* tetragonal YAgTe2 [P-421m]: DD-RSH-CAM with spin-orbit coupling theoretical band gap 1.46 eV
* tetragonal SrCa4O4(O2) [I4/mmm]: HSE theoretical band gap 4.30 eV
* orthorhombic lithium zirconium oxide [Fddd]: HSE theoretical band gap 5.57 eV; vs experiment: Li2ZrO3 (C2/c): smallest direct gap = 5.5 eV (powder, UV-vis diffuse reflectance)
* rhombohedral Y2ScNi2 [R-3]: r²SCAN theoretical band gap 0.00 eV
* triclinic Li2Cu2Mg2PH4Br9 [P1]: HSE theoretical band gap 3.81 eV
* NaSn2(PO4)3 [R-3]: HSE theoretical band gap 5.93 eV
* SrFe2As2 [I4/mmm]: r²SCAN theoretical band gap 0.00 eV
* RuC2O2I2 [C2/c]: HSE theoretical band gap 3.18 eV
* CaMg7O8 [Fm-3m]: HSE theoretical band gap 6.09 eV
* rhombohedral Tl2SnB6O12 [R-3]: HSE theoretical band gap 5.84 eV
* Na3SbO4 [P2/c]: HSE theoretical band gap 4.15 eV
* MgBe2S3 [Cmc21]: HSE theoretical band gap 5.06 eV
* cubic AcMgNi4 [F-43m]: r²SCAN theoretical band gap 0.00 eV
* triclinic AuIn7Ga24O48 [P1]: HSE theoretical band gap 2.65 eV
* V2TeO7 [Pca21]: HSE theoretical band gap 3.77 eV
* orthorhombic Cu2Sc2O5 [Pna21]: HSE theoretical band gap 3.51 eV
* tetragonal Mg24HgZn7O32 [P-42m]: HSEsol theoretical band gap 2.77 eV
* Mg2Hf3O8 [P4332]: r²SCAN theoretical band gap 5.41 eV
* orthorhombic BaYAuTe3 [Cmcm]: HSE theoretical band gap 1.18 eV
* orthorhombic V2SiO4 [Pnma]: HSE theoretical band gap 3.00 eV
* Cs3Cu3P2 [R-3m]: HSE theoretical band gap 1.86 eV
* rhombohedral Mg23RuMo8O48 [R3]: HSE theoretical band gap 1.70 eV
* tetragonal tantalum orthoborate [I41/amd], start: r²SCAN: GW (G0W0@r²SCAN) theoretical band gap 5.63 eV
* tetragonal Mn2GeO6 [P42/mnm]: HSE theoretical band gap 2.23 eV
* chalcopyrite copper gallium ditelluride [I-42d]: DD-r²SCANH with spin-orbit coupling theoretical band gap 1.08 eV; vs experiment: band gap = 1.23 eV (chalcopyrite)
* monoclinic SbS2 [C2/m]: HSE theoretical band gap 1.71 eV
* Ag2ZnGeS4 [Pc]: HSE06 with spin-orbit coupling theoretical band gap 2.28 eV; vs experiment: Ag2ZnGeS4 (tetragonal, I-42m): band gap = 2.5 eV
* orthorhombic BaThS3 [Pnma]: HSE theoretical band gap 2.90 eV
* triclinic Cu2InAlSe3S [P1]: DD-RSH-CAM with spin-orbit coupling theoretical band gap 2.10 eV
* orthorhombic lanthanum rhodium oxide [Pbcm]: HSE theoretical band gap 2.26 eV; vs experiment: LaRhO3 (Pnma): band gap = 1.35 eV
* In2Si2O7 [C2/m]: r²SCAN theoretical band gap 3.63 eV
* Hf3TiPo2 [Pmma]: r²SCAN+D4 theoretical band gap 0.00 eV